Calculated properties

beta-HgS (space group F-43m); r²SCAN+D3(BJ) (remark: doubtful); volume: 25.8 Å³/atom; vs measured: volume 25.05 Å³/atom (diffraction)
NiAl (space group R-3m); EAM (force field); volume: 12.2 Å³/atom; vs measured: NiAl (Pm-3m): volume 11.96 Å³/atom (diffraction)
BeHg2Te3 (space group Cmc21); HSE06 hybrid DFT; onset of strong absorption (10 per μm): 2.307 eV; reflectance at 589 nm: 32.92 %; refractive index at 589 nm: 3.664; extinction coefficient at 589 nm: 0.308; refractive index at 193 nm: 1.858; extinction coefficient at 193 nm: 2.401
Ni₂Ge₂TeSe (space group P2₁); r2SCAN meta-GGA; volume: 17.5 Å³/atom
half-Heusler TbPtSb; BEEF-vdW; net moment: 1.97 μB/atom
Nb4AlSn (space group I422); MS1; energy of formation: -0.08 eV/atom
C14 TiCr₂, -1% (0001) biaxial strain; r²SCAN+rVV10; density of states within about 0.4 eV of the Fermi level: 0.678 states/eV per atom; energy relative to the unstrained cell: 2.755 meV/atom; mean in-plane stress, positive in tension: -3.401 GPa
Mg6SiGe3 (space group Immm); SevenNet-l3i5 (machine-learned potential); transverse speed of sound in a polycrystal: 1.971 km/s; elastic Debye temperature: 244.6 K